## hexagonal gallium mononitride
PW91 results
bulk modulus B: 185 GPa
expt.: bulk modulus = 195 GPa (wurtzite)

## cristobalite-type boron arsenate
PBEsol results
bulk modulus B: 52 GPa
expt.: bulk modulus = 49 GPa (powder, high-pressure X-ray diffraction)

## ordered Ga$_{0.2}$Al$_{0.8}$Sb (space group R3m)
PET-OMat-S (machine-learned potential) results
bulk modulus B: 48 GPa

## HgGa2S4 (space group Ama2)
SevenNet-l3i5 (machine-learned potential) results
bulk modulus B: 36 GPa
expt.: HgGa2S4 (I-4): bulk modulus = 48.4 GPa (powder, high-pressure XRD in methanol-ethanol)

## ordered Sn$_{0.25}$Si$_{0.75}$C (space group P$\bar{4}$3m)
PBEsol results
bulk modulus B: 188 GPa

## Hf$_2$CrN$_3$ (space group P$\bar{3}$m1)
PET-OMat-S (machine-learned potential) results
remark: not the ground state
bulk modulus B: 248 GPa

## tetragonal perovskite SnTiO$_3$
PBEsol results
bulk modulus B: 77 GPa
expt.: SnTiO3 (R-3): bulk modulus = 23 GPa (synchrotron powder diffraction in a diamond anvil cell to 19 GPa)

## B2 CoAl (space group Pm-3m)
CHGNet 0.3.0 (machine-learned potential) results
bulk modulus B: 170 GPa
expt.: bulk modulus = 162 GPa

## GdGa3O6 (space group Cm)
MACE-MPA-0 (machine-learned potential) results
bulk modulus B: 124 GPa

## As1 Br1 Cd2 (space group R3m)
SevenNet-l3i5+D3(BJ) (machine-learned potential) results
remark: doubtful: the cell is unstable against strain in DFT
bulk modulus B: 30 GPa

## 4H-Ge (space group P63/mmc)
PBE results
bulk modulus B: 59 GPa
expt.: Ge (diamond, Fd-3m): bulk modulus = 75 GPa (single crystal, adiabatic)

## FeNi$_2$ (space group I4/mmm)
MEAM (force field) results
bulk modulus B: 178 GPa